Computed values

At the r2SCAN level, Al1 Au2 Mg1 [P6_3/mmc] shows a ρph(300 K) in the ab plane of 4.848 μΩ cm, a phonon-induced electrical resistivity in the c direction at room temperature of 9.624 μΩ cm, an electron-phonon coupling constant λ of 0.220 and a mean free path of electrons at room temperature of 24.73 nm. According to r2SCAN, Au1 Hf1 Mo1 Zr1 [P4mm] (same cell size and shape as HfZrMoRh) has a ρph(300 K) in the ab plane of 24.17 μΩ cm, a phonon-induced electrical resistivity in the c direction at room temperature of 18.46 μΩ cm, an electron-phonon coupling constant λ of 0.512 and a mean free path of electrons at room temperature of 5.205 nm. At the r2SCAN level, α-MoB shows a ρph(300 K) in the ab plane of 12.22 μΩ cm, a phonon-induced electrical resistivity in the c direction at room temperature of 16.58 μΩ cm, an electron-phonon coupling constant λ of 0.402 and a mean free path of electrons at room temperature of 8.388 nm. Measurements on MoB (I41/amd) find a resistivity of 45 μΩ cm (α, tetragonal). According to r2SCAN, Ca1 Ga1 Ir1 Si1 [R3m] (same cell size and shape as CaIrGaAl) has a ρph(300 K) in the ab plane of 21.55 μΩ cm, a phonon-induced electrical resistivity in the c direction at room temperature of 51.44 μΩ cm, an electron-phonon coupling constant λ of 0.623 and a mean free path of electrons at room temperature of 5.572 nm. According to r2SCAN, Cu1 Hf1 Mo1 Ti1 [P4mm] has a ρph(300 K) in the ab plane of 30.24 μΩ cm, a phonon-induced electrical resistivity in the c direction at room temperature of 30.18 μΩ cm, an electron-phonon coupling constant λ of 0.623 and a mean free path of electrons at room temperature of 3.455 nm. At the r2SCAN level, La1 Pd4 Zn2 [I4/mmm] shows a ρph(300 K) in the ab plane of 11.88 μΩ cm, a phonon-induced electrical resistivity in the c direction at room temperature of 17.39 μΩ cm, an electron-phonon coupling constant λ of 0.307 and a mean free path of electrons at room temperature of 11.11 nm. According to r2SCAN, Sr5Ga [P4/mmm] (on the lattice of Ca5Ga) (remark: doubtful) has a ρph(300 K) in the ab plane of 84.74 μΩ cm, a phonon-induced electrical resistivity in the c direction at room temperature of 293.3 μΩ cm, an electron-phonon coupling constant λ of 0.518 and a mean free path of electrons at room temperature of 3.709 nm. According to PBEsol, SiP [I4mm] (on the lattice of GeP) has a ρph(300 K) in the ab plane of 5.611 μΩ cm, a phonon-induced electrical resistivity in the c direction at room temperature of 34.69 μΩ cm, an electron-phonon coupling constant λ of 0.415 and a mean free path of electrons at room temperature of 15.45 nm. At the PBEsol level, Pt3 Ru1 [I4/mmm] (same cell size and shape as RuIr3) shows a ρph(300 K) in the ab plane of 6.289 μΩ cm, a phonon-induced electrical resistivity in the c direction at room temperature of 12.07 μΩ cm, an electron-phonon coupling constant λ of 0.288 and a mean free path of electrons at room temperature of 8.214 nm. At the PBEsol level, Al1 C4 Mo6 Ru1 [P-6m2] (same cell size and shape as Ti6RuAlC4) (remark: doubtful) shows a ρph(300 K) in the ab plane of 68.70 μΩ cm, a phonon-induced electrical resistivity in the c direction at room temperature of 302.1 μΩ cm, an electron-phonon coupling constant λ of 1.396 and a mean free path of electrons at room temperature of 1.233 nm. According to PBEsol, zinc-blende SnGe (+4.5% biaxial strain parallel to (001), zero out-of-plane strain) (remark: doubtful) has a ρph(300 K) in the ab plane of 20.47 μΩ cm, a phonon-induced electrical resistivity in the c direction at room temperature of 22.21 μΩ cm, an electron-phonon coupling constant λ of 0.068 and a mean free path of electrons at room temperature of 71.50 nm. At the PBEsol level, hcp Rh [P63/mmc] (at 12 GPa) shows a ρph(300 K) in the ab plane of 7.834 μΩ cm, a phonon-induced electrical resistivity in the c direction at room temperature of 5.117 μΩ cm, an electron-phonon coupling constant λ of 0.431 and a mean free path of electrons at room temperature of 6.281 nm. As measured, Rh (Fm-3m) at ambient pressure has a resistivity of 4.3 μΩ cm (polycrystal, 273.2 K), a resistivity of 4.33 μΩ cm (273 K) and an electron–phonon coupling constant of 0.27 (empirical, from tunnelling, Tc and specific heat). At the r2SCAN level, Ge1 Ni1 Pd1 [P4/nmm] (uniaxial [001] strain of +0.5%) shows a ρph(300 K) in the ab plane of 11.73 μΩ cm, a phonon-induced electrical resistivity in the c direction at room temperature of 12.42 μΩ cm, an electron-phonon coupling constant λ of 0.124 and a mean free path of electrons at room temperature of 25.24 nm. At the PBEsol level, Ge1 Hf1 [P6_3/mmc] shows a ρph(300 K) in the ab plane of 19.54 μΩ cm, a phonon-induced electrical resistivity in the c direction at room temperature of 12.96 μΩ cm, an electron-phonon coupling constant λ of 0.101 and a mean free path of electrons at room temperature of 29.94 nm. Experiment gives Ge1 Hf1 (Pnma) a resistivity of 160 μΩ cm (polycrystal, 293 K, four-probe). According to r2SCAN, Ge1 La1 Se1 Y1 [R3m] (remark: doubtful) has a ρph(300 K) in the ab plane of 63.56 μΩ cm, a phonon-induced electrical resistivity in the c direction at room temperature of 76.58 μΩ cm, an electron-phonon coupling constant λ of 0.125 and a mean free path of electrons at room temperature of 15.63 nm. According to PBEsol, δ-AuSn [P63/mmc] has a ρph(300 K) in the ab plane of 9.797 μΩ cm, a phonon-induced electrical resistivity in the c direction at room temperature of 13.67 μΩ cm, an electron-phonon coupling constant λ of 0.485 and a mean free path of electrons at room temperature of 10.58 nm. In the lab, it shows a resistivity of 8 μΩ cm (298 K).